Computed values

WC run on tetragonal CoFe6Ni5 (P4/mmm, no. 123) finished: spin polarisation near the Fermi level = -34.44 %, largest spin moment on one atom = 2.568 μB
rev-vdW-DF2 run on trigonal MoReS3Se (P3m1, no. 156), uniaxial strain ε = -3% along [1-100] finished: density of states within about 0.2 eV of the Fermi level = 0.351 states/eV per atom
DFT (PBEsol) run on ScPb2SbO6 (P4/mmm), P4/mmm order with 67% unlike pairs finished: density = 8.445 g/cm³, mean distance to the nearest neighbour = 2.159 Å
DFT (PBEsol) run on tetragonal BiCa2NbO6 (P4/mmm, no. 123) (remark: doubtful: it includes the strain energy of another functional's geometry) finished: formation energy = -2.19 eV per atom
r2SCAN meta-GGA run on tetragonal Hf2N (P42/mnm, no. 136), uniaxial strain ε = +2% along [001] finished: theoretical band gap = 0.00 eV
DFT (PBEsol) run on monoclinic Mg2O6SiSn (Cc, no. 9), using the Mg2GeSiO6 cell parameters finished: electron effective mass = 0.38 electron masses
r2SCAN meta-GGA run on hexagonal Li2MgPb (P63/mmc, no. 194) finished: volume = 22.4 Å³ per atom; vs experiment: Li2MgPb (Fm-3m): volume 19.49 Å³/atom (diffraction)
DFT (PBE) run on orthorhombic O6PbV2 (Pnma, no. 62), sheared by +1.2% between the [001] and [010] axes finished: theoretical smallest direct gap = 2.022 eV; vs experiment: unstrained O6PbV2 (Pnma): band gap 2.6 eV
optB88-vdW run on trigonal ordered MnS0.5Te0.5 (P3m1, no. 156) finished: formation energy = -0.39 eV per atom
DFT (PBEsol) run on monoclinic CrMgSi (C2, no. 5) finished: magnetic moment = 0.16 μB per atom
DFT (PBE) run on tetragonal Nb3Si (I-4, no. 82) finished: lattice constant a = 10.31 Å, lattice constant c = 5.150 Å, density = 7.451 g/cm³, mean distance to the nearest neighbour = 2.604 Å, shortest distance from Si to its first shell of neighbours = 2.598 Å, longest distance from Si to its first shell of neighbours = 2.908 Å; vs experiment: Nb3Si (Ti3P type, P42/n): density 7.52 g/cm³ (from lattice parameters)
DFT (PBEsol) run on CdZnTe2 (P3m1) finished: theoretical band gap = 0.71 eV
DFT-LDA run on hexagonal AlBe (P-6m2, no. 187), pressure: 8 GPa finished: lattice constant a = 2.623 Å, lattice constant c = 3.866 Å, density = 2.594 g/cm³, mean distance to the nearest neighbour = 2.456 Å, shortest distance from Be to its first shell of neighbours = 2.456 Å, longest distance from Be to its first shell of neighbours = 2.623 Å
r2SCAN meta-GGA run on Se2Sn, 2D form finished: electron affinity = 5.19 eV
DFT (PBEsol) run on trigonal C3Pb2Si3Sn2 (P3m1, no. 156) finished: density of states within about 0.2 eV of the Fermi level = 0.323 states/eV per atom
rev-vdW-DF2 run on Hf4CN3 (Cmmm), +0.5% biaxial strain in the (001) plane finished: density of states within about 0.2 eV of the Fermi level = 0.270 states/eV per atom
DFT (PBEsol) run on sudburyite (PdSb) (P63/mmc, no. 194) finished: formation energy = -0.46 eV per atom
PET-OMat-S (machine-learned potential) run on trigonal In2LiNaTe2 (P-3m1, no. 164) finished: elastic constant C11 = 37.08 GPa, elastic constant C12 = 42.31 GPa, elastic constant C13 = 4.59 GPa, elastic constant C33 = 59.81 GPa, elastic constant C44 = 10.94 GPa
WC run on tetragonal AsAuCu2S4 (P-42m, no. 111) finished: lowest optical phonon at the zone centre (negative if imaginary) = 21.78 cm⁻¹
PBEsol+D3 run on trigonal SSeSn (P3m1, no. 156), +1.6% isotropic strain within the (0001) plane finished: electron effective mass = 0.29 electron masses
DFT (PBEsol) run on rhombohedral CoOPdS (R3m, no. 160), uniaxial strain ε = +1.2% along [0001] finished: lattice constant a = 3.003 Å, lattice constant c = 19.30 Å, density = 7.054 g/cm³, mean distance to the nearest neighbour = 2.025 Å, shortest distance from O to its first shell of neighbours = 1.994 Å, longest distance from O to its first shell of neighbours = 2.006 Å
DFT (PBE) run on trigonal Al2O6ScY (P-3m1, no. 164), -1% isotropic strain within the (0001) plane finished: theoretical smallest direct gap = 4.180 eV
GW (G₀W₀@PBE) run on layered hexagonal AlN (P63/mmc, no. 194), +2.4% [0001] uniaxial strain, lateral dimensions fixed finished: theoretical smallest direct gap = 4.446 eV; vs experiment: AlN (F-43m): smallest direct gap 5.93 eV (film, spectroscopic ellipsometry)
r2SCAN meta-GGA run on LaH2F (P6/mmm), -0.8% uniaxial strain along [11-20] finished: theoretical band gap = 2.84 eV
DFT (PBEsol) run on trigonal Mg3Sb2, -2.25% isotropic strain within the (0001) plane finished: lowest optical phonon at the zone centre (negative if imaginary) = 79.78 cm⁻¹
r2SCAN meta-GGA run on rock-salt KCl (Fm-3m) finished: volume = 31.1 Å³ per atom; vs experiment: volume 30.94 Å³/atom (diffraction)
DFT (PBEsol) run on tetragonal CaO6PbZr2 (P4/mmm, no. 123) finished: volume = 14.0 Å³ per atom
DFT (PBEsol) run on trigonal ordered InP0.5Sb0.5 (P3m1, no. 156), -1.2% isotropic strain within the (10-10) plane (remark: doubtful) finished: density of states within about 0.2 eV of the Fermi level = 0.048 states/eV per atom
DFT (PBEsol) run on trigonal HgPbSeTe (P3m1, no. 156) finished: volume = 35.9 Å³ per atom
DFT (PBE) run on trigonal CoPd (P3m1, no. 156), uniaxial strain ε = +2.4% along [0001] finished: density of states within about 0.2 eV of the Fermi level = 1.062 states/eV per atom, spin polarisation near the Fermi level = -67.88 %, largest spin moment on one atom = 2.046 μB, energy relative to the unstrained cell = 5.588 meV/atom, uniaxial stress, positive in tension = 5.497 GPa; vs experiment: unstrained CoPd (phase not stated): ordered moment 2 μB (for Co, neutron diffraction)
GFN1-xTB (tight binding) run on orthorhombic B4N3P (Imm2, no. 44) finished: volume = 10.3 Å³ per atom
r2SCAN meta-GGA run on trigonal Hg3S5TeZn3 (P3m1, no. 156) finished: density = 6.217 g/cm³, mean distance to the nearest neighbour = 2.414 Å, lattice constant a = 4.080 Å, lattice constant c = 20.12 Å, mean distance from the Hg site to its 4 nearest neighbours = 2.574 Å